Calculated properties

| crystal | symmetry | system | method | remark | ionization energy [eV] | measured |
|---|---|---|---|---|---|---|
| MgZnSe2 | #156 | (11-20) slab, slab thickness = 6.1 Å | HSE06@PBE | - | 6.6 | - |
| CaMgF4 | #65 | (010) slab, slab thickness = 10.7 Å | GGA-PBE | - | 8.0 | - |
| RbBH4 | - | (001) film, about 10 Å thick (on the ordered crystal's own axes) | GGA-PBE | - | 6.5 | - |
| GeBi2Te4 | R3m | sheet, 1 layer | LDA | doubtful | 4.8 | - |
| Al3N2P | Imm2 | (100) surface, 10.0 Å film | GGA-PBE | - | 5.4 | - |
| Ba2LaNbO6 | #12 | (010) slab, slab thickness = 12.3 Å | HSE | - | 5.9 | - |
| YGaSe3 | #156 | free-standing 2D crystal, thickness 1 layer | PBE+D3(BJ) | doubtful | 6.5 | - |
| fluorite-type BaCl2 | - | (111) slab, slab thickness = 17.1 Å | PBE0@PBE | - | 8.5 | - |
| HfZrO4 | #59 | (010) slab, slab thickness = 3.6 Å | GGA-PBE | - | 6.2 | - |
| zinc-blende GaP | - | (110) slab, slab thickness = 9.6 Å | PBE+D4 | - | 5.3 | ionisation energy 5.98 eV (single crystal, (110) face, 1x1 surface) |
| MgSiO3 | #12 | (100) slab, slab thickness = 20.8 Å | GGA-PBE | - | 6.5 | - |
| InAlSbAs | #156 | (11-20) slab, slab thickness = 19.7 Å | vdW-DF-C09 | - | 4.8 | - |
| Mo2SeS3 | #8 | free-standing 2D crystal, thickness 1 layer | LDA | doubtful | 5.7 | - |
| wurtzite ZnSe | #186 | (10-10) slab, slab thickness = 3.5 Å | GGA-PBE | - | 5.6 | ZnSe (F-43m): ionisation energy 6.76 eV |
| B3As2Sb | Imm2 | (100) surface, 6.9 Å film | LDA | - | 5.3 | - |
| Sb2Se3 | #62 | free-standing 2D crystal, thickness 1 layer | PBE+D3(BJ) | - | 5.2 | Sb2Se3 (orthorhombic, Pbnm setting, Pnma): ionisation energy 5.13 eV ((100) face, XPS valence band edge and secondary electron cut-off) |
| rock-salt SrS | - | (110) slab, slab thickness = 16.9 Å | GGA-PBEsol | - | 4.1 | - |
| hexagonal La2O2S | - | (11-20) slab, slab thickness = 10.2 Å | r²SCAN | - | 4.3 | - |
| CdSbS2Br | C2/m | (010) surface, 7.8 Å film | WC | - | 6.1 | - |
| Al6Te3SeS2 | - | free-standing 2D crystal | WC | doubtful | 5.0 | - |
| monoclinic ZrO2 | P21/c | (001) surface, 5.2 Å film | HSE06@PBE | - | 8.3 | - |
| GeSiO4 | #14 | (010) slab, slab thickness = 6.5 Å | HSE06@PBE | - | 9.9 | - |
| In2AlAsSb2 | #156 | (11-20) slab, slab thickness = 6.7 Å | GGA-PBE | - | 4.9 | - |
| Hf3ZrS4Se4 | #156 | free-standing 2D crystal, thickness 1 layer | PBE+D3(BJ) | - | 5.7 | - |